DFT results

According to PBEsol, B2 Co1 Fe1 in Amm2 (+1% biaxial strain in the (100) plane) (remark: doubtful: a reported test of magnetic order or of stability may not show what is said of it) has a largest atomic spin magnetic moment of 0.939 Bohr magnetons. According to PBEsol, Au1 Cr1 Zr2 in P4/mmm has a formation energy per atom of -0.22 eV/atom. According to SevenNet-0 (machine-learned potential), Mn2 Nb1 S4 in C2/m has a frequency of the lowest Γ-point optical mode (negative values denote imaginary frequencies) of 92.84 cm-1. At the r²SCAN level, Ge5 Se4 Te1 in I4/mmm shows a formation energy per atom of -0.09 eV/atom. As measured, Al1 Sb1 (zincblende, F-43m) at ambient pressure has a density of 4.22 g/cm³. At the r²SCAN level, Al1 Sb1 in R-3m (at 4 GPa) shows an a-axis lattice constant of 3.186 Å, a lattice parameter c of 14.52 Å, a density of 5.805 g/cc, a mean NN distance of 3.040 Å, a minimum distance from Al to its nearest neighbors of 3.040 Å and a maximum first-shell bond length around aluminum of 3.186 Å. According to evGW@r2SCAN, Cd3Ga3Si2SbO14 in P321 has a calculated Eg of 4.77 eV. According to PBEsol, Hg2 Te5 Zn3 in R3m has a cell volume per atom of 30.5 A^3/atom. According to HSE06, MgCrMn2B4 in Pmmm has a compression modulus of 210 GPa. In the lab, unstrained SnSe (orthorhombic GeS type, Pnma) shows a band gap of 0.9 eV. According to HSE06, orthorhombic SnSe in Pnma (-0.75% uniaxial strain along [001]) has a calculated Eg of 1.12 eV. At the PET-OMAD-S (machine-learned potential) level, Mg1 Rb1 Sb1 in P4/nmm (remark: without LO-TO splitting) shows a highest optical phonon frequency at Γ of 251 cm-1. According to revTPSS, Cr2 Nb1 W1 in Fm-3m has a formation energy per atom of 0.02 eV/atom. According to HSE06, Ag3 P1 Se4 in Pmn2₁ (-3% biaxial strain in the (001) plane) (remark: doubtful: this method may have relaxed the cell to another structure than the given one) has a calculated Eg of 1.35 eV. At the r²SCAN level, Ca3CdNb2O9 in P-3m1 (remark: doubtful) shows a mh* (harmonic average over directions) of 1.292 m0. At the WC level, rutile NiF₂ in P4₂/mnm shows a frequency of the lowest Γ-point optical mode (negative values denote imaginary frequencies) of -28.02 cm-1. According to LDA, Sr2TeSe2 in I4/mmm has a photon energy at which the absorption coefficient reaches 10 μm⁻¹ of 1.940 eV, a reflectivity at 589 nm of 32.82 %, a n at 589 nm of 3.576, an extinction coefficient κ (λ = 589 nm) of 0.595, a n at 193 nm of 1.559 and an extinction coefficient κ (λ = 193 nm) of 1.790. At the SevenNet-0 (machine-learned potential) level, Ir1 Mo3 V4 in P4/mmm shows a compression modulus of 256 GPa.